Simulation summary

- tetragonal YAuCs2I6 (P4/mmm, #123): r2SCAN heat of formation -1.46 eV atom⁻¹
- tetragonal ordered In0.2Ga0.4Al0.4As (I-4m2, #119), +3% (001) biaxial strain: SevenNet-l3i5 (machine-learned potential) strain energy per atom 11.56 meV per atom, mean in-plane stress σ_∥ (positive = tensile) 2.440 GPa
- cubic Rb4SeS4 (P-43m, #215), +4.5% [110]/[001] shear strain: PBEsol computed smallest valence-to-conduction band gap at the same k-point 1.441 eV
- monoclinic VNaCs2O4 (P2_1/m, #11): r2SCAN net magnetization 0.00 Bohr magnetons per atom
- NbVN2 (Ama2): LDA density of states within about 0.4 eV of the Fermi energy 0.333 states/eV per atom
- trigonal SnBr2 (P-3m1, #164), at the lattice parameters of NiBr2: rev-vdW-DF2 elastic stiffness coefficient c11 105.8 GPa, elastic stiffness coefficient c12 52.89 GPa, elastic stiffness coefficient c13 97.40 GPa, elastic stiffness coefficient c33 166.8 GPa, elastic stiffness coefficient c44 60.51 GPa
- NaAuTe (P63/mmc): PBE lattice parameter a 4.701 Å, lattice parameter c 8.686 Å, ρ_calc 6.944 g/cc, average nearest-neighbor distance ⟨d_NN⟩ 2.968 Å, shortest bond length from Au to its first coordination sphere 2.714 Å, longest Au–neighbour distance in the first coordination sphere 2.714 Å [measured: a = 4.567, c = 8.483 Å (diffraction)]
- In2GaAlO4 (P-31m): MACE-MPA-0 (machine-learned potential) bulk modulus B_0 129 GPa
- rock-salt HfC: LDA computed band gap E_g 0.00 eV
- stannite-type ZnCu2GeSe4, at p = 6 GPa: PBE dilatation ΔV/V -7.963 %
- orthorhombic NbHf2TiO8 (Cmm2, #35), +3% [001]/[100] shear strain: SevenNet-l3i5 (machine-learned potential) strain energy per atom 2.431 meV per atom, shearing stress 2.141 GPa
- monoclinic PtIrSi2 (P2_1/m, #11), +1.5% (001) biaxial strain: revTPSS computed band gap E_g 0.00 eV